First-principles data

We ran DFT (r2SCAN) on Sn₂HfTiO₆ (Fm-3m) (at the lattice parameters of Pb₂HfTiO₆) and found that its nearest-neighbor distance averaged over all atoms is 2.150 angstrom and its mean distance between the tin site and the 12 closest atoms is 2.847 angstrom.

When TaNbN₂ (C2/m) (+4.5% shear, axes [001] and [010]) is calculated with RPBE, the electronic density of states near the Fermi level (within about 0.2 eV) is 0.327 states/eV per atom.

When GeS (F-43m) is calculated with PET-OMat-S (machine-learned potential) (remark: doubtful: it includes the strain energy of another functional's geometry), the formation energy is 0.01 eV/atom. Experiment gives GeS (orthorhombic, Pnma) a formation enthalpy of -69 kJ/mol.

We ran DFT (PBEsol) on Sr2CaGa3Sn3H3 (R3) (on the lattice of Sr2CaGa3Ge3H3) (remark: doubtful) and found that its nearest-neighbor distance averaged over all atoms is 2.090 angstrom.

When a 2D sheet of W₃S₄Se₂ (biaxially strained in plane by +1.2%) is calculated with DFT (r2SCAN) (remark: doubtful), the electron affinity χ is 3.84 eV.

When 27R-SiC (-2.4% strain applied along the [1-100] axis) is calculated with EDIP (force field), the average volume per atom is 10.2 Å3/atom. Experimentally, unstrained SiC (27-layer polytype, R3m) has a volume of 10.34 Å³/atom (diffraction).

When zinc blende CuI (starting from the zincblende phase) is calculated with GFN1-xTB (tight binding), the average volume per atom is 29.7 Å3/atom. In the lab, it shows a volume of 29.08 Å³/atom (diffraction).

We ran PET-OMat-S (machine-learned potential) on TiSi₂ (Fm-3m) and found that its average volume per atom is 17.4 Å3/atom. In the lab, TiSi2 (Fddd) shows a volume of 14.14 Å³/atom (diffraction).